Calculated properties

PBE+D3(BJ) predicts that I substituting for Te (I_Te) (next to 3 Nb) in NbSe2Te2W [P3m1, #156] (1 in 8) has a unit cell dimension a of 3.452 Å, a unit-cell parameter c of 13.14 Å, a mean dopant–neighbour distance over the 3 closest atoms of 2.818 Å and a change in average atomic volume of 0.582 %.
GGA-PBEsol gives lithium nitrate (LiNO3) [R-3c, #167] a unit cell dimension a of 4.689 Å and a unit-cell parameter c of 14.88 Å. When LiNO3 (R-3c) is measured, a = 4.692, c = 15.215 Å (single crystal, single-crystal X-ray diffraction).
DFT-LDA predicts that C substituting for Ge (C_Ge) (next to 1 Si and 3 Sn) in ordered Si0.5Ge0.25Sn0.25 [P3m1, #156] (1 in 8) has a unit cell dimension a of 3.989 Å, a unit-cell parameter c of 13.13 Å, a mean dopant–neighbour distance over the 4 closest atoms of 2.159 Å and a change in average atomic volume of -3.569 %.
GGA-PBE gives Co substituting for Mn (Co_Mn) (site 1 of 2) in Fe3Ge2Mn3 [Amm2, #38] (16.7% Co) a unit cell dimension a of 4.155 Å, a lattice parameter b of 5.142 Å, a unit-cell parameter c of 8.945 Å, a mean dopant–neighbour distance over the 12 closest atoms of 2.560 Å and a change in average atomic volume of -0.158 %.
GGA-PBEsol gives W substituting for Cr (site 2 of 2) in MoCr3B4 [Amm2] (11.1% W) a unit cell dimension a of 5.926 Å, a lattice parameter b of 2.993 Å, a unit-cell parameter c of 8.024 Å, a mean dopant–neighbour distance over the 7 closest atoms of 2.280 Å and a change in average atomic volume of 2.214 %.
GGA-PBE predicts that Ge2PdRu [P2_1, #4] has a unit cell dimension a of 4.885 Å, a lattice parameter b of 4.941 Å, a unit-cell parameter c of 5.001 Å, a theoretical density of 9.709 g cm⁻³, an average nearest-neighbor distance ⟨dNN⟩ of 2.507 Å and an angle between the a and c axes of the conventional cell of 91.53 °.
GGA-PBE gives a (010) thin film of ordered Ba0.5Sr0.5Mg (about 8 Å thick (on the ordered crystal's own axes)) a unit cell dimension a of 6.201 Å, a lattice parameter b of 13.39 Å, an average nearest-neighbor distance ⟨dNN⟩ of 3.290 Å and an out-of-plane distance between the outermost atoms of 6.301 Å.
GGA-PBEsol predicts that CdCs2F6Pb [Fm-3m, #225] has a unit cell dimension a of 9.271 Å.
PBE+D3(BJ) predicts that BiSbTe3 [C2/m, #12] has a unit cell dimension a of 20.21 Å, a lattice parameter b of 4.327 Å, a unit-cell parameter c of 7.506 Å, a theoretical density of 7.277 g cm⁻³, an average nearest-neighbor distance ⟨dNN⟩ of 3.044 Å and an angle between the a and c axes of the conventional cell of 97.07 °.
PBE+D3(BJ) gives Ga4TeSe2S [P3m1] a unit cell dimension a of 3.816 Å and a unit-cell parameter c of 15.99 Å.
GGA-PBEsol predicts that ordered Mg0.5Cd0.5Se [I-42d, #122] has a unit cell dimension a of 6.028 Å and a unit-cell parameter c of 11.96 Å.
GGA-PBEsol predicts that Fe substituting for Zn (Fe_Zn) in ordered Mg0.5Zn0.5O [Pmn2_1, #31] (under +1% of biaxial strain in the (001) plane ({100} on the underlying tetragonal axes), 1 in 8) has a unit cell dimension a of 3.301 Å, a lattice parameter b of 5.527 Å, a unit-cell parameter c of 5.457 Å, a mean dopant–neighbour distance over the 4 closest atoms of 1.991 Å and a change in average atomic volume of 0.102 %.
GGA-PBE predicts that a (0001) thin film of magnesium monoxide (MgO) (about 11 Å thick) has a unit cell dimension a of 3.522 Å, an average nearest-neighbor distance ⟨dNN⟩ of 2.034 Å and an out-of-plane distance between the outermost atoms of 8.520 Å.
GGA-PBE predicts that C15 Co2Hf has a unit cell dimension a of 6.867 Å. As measured, it has a = 6.908 Å (MgCu2 type).
GGA-PBE predicts that S substituting for N (S_N) (next to 1 Mo and 2 W) in AlMo2N4W [P1, #1] (1 in 12) has a unit cell dimension a of 3.075 Å, a lattice parameter b of 5.595 Å, a unit-cell parameter c of 6.485 Å, a mean dopant–neighbour distance over the 3 closest atoms of 2.419 Å and a change in average atomic volume of -0.973 %.
GGA-PBEsol predicts that W substituting for Mo in MoN [Amm2] (under -3% of biaxial strain in the (10-10) plane, 25% W) has a unit cell dimension a of 2.741 Å, a lattice parameter b of 2.759 Å, a unit-cell parameter c of 5.050 Å, a mean dopant–neighbour distance over the 6 closest atoms of 2.127 Å and a change in average atomic volume of 0.308 %.
GGA-PBE predicts that In2GaAlO6 [R3] has a unit cell dimension a of 5.265 Å and a unit-cell parameter c of 13.80 Å.
GGA-PBE predicts that Al3Ni [Pm-3m, #221] has a unit cell dimension a of 3.846 Å, a theoretical density of 4.075 g cm⁻³, an average nearest-neighbor distance ⟨dNN⟩ of 2.720 Å and a min. internuclear distance of 2.720 Å. Measurements on Al3Ni (Pnma) find a density of 3.957 g/cm³ (X-ray).
GGA-PBEsol predicts that ordered ZnSn0.5Ge0.5O3 [R3, #146] has a unit cell dimension a of 5.160 Å and a unit-cell parameter c of 13.58 Å.
GGA-PBEsol predicts that Ag6Au [R-3, #148] has a unit cell dimension a of 7.590 Å, a unit-cell parameter c of 7.019 Å, a theoretical density of 12.01 g cm⁻³, an average nearest-neighbor distance ⟨dNN⟩ of 2.863 Å and a min. internuclear distance of 2.863 Å.
GGA-PBE predicts that Hf substituting for Zr in Sr2Zr2Ir4Ga [C2/m] (25% Hf) has a unit cell dimension a of 11.13 Å, a lattice parameter b of 4.189 Å, a unit-cell parameter c of 8.660 Å, a mean dopant–neighbour distance over the 5 closest atoms of 2.752 Å and a change in average atomic volume of -0.158 %.
GGA-PBE gives a freestanding sheet of ordered BiSbSe0.5TeS1.5 a unit cell dimension a of 4.134 Å, a lattice parameter b of 7.131 Å and an out-of-plane distance between the outermost atoms of 7.478 Å.
GGA-PBE gives Pt at a substitutional site (Pt_Ag) in metallic silver (Ag) [C2/m, #12] (3.7% Pt) a unit cell dimension a of 4.139 Å, a lattice parameter b of 4.149 Å, a unit-cell parameter c of 2.912 Å, a mean dopant–neighbour distance over the 12 closest atoms of 2.910 Å and a change in average atomic volume of -0.669 %.
r2SCAN meta-GGA gives Nb [Im-3m] a unit cell dimension a of 3.303 Å. In the lab, it shows a = 3.29 Å (bcc).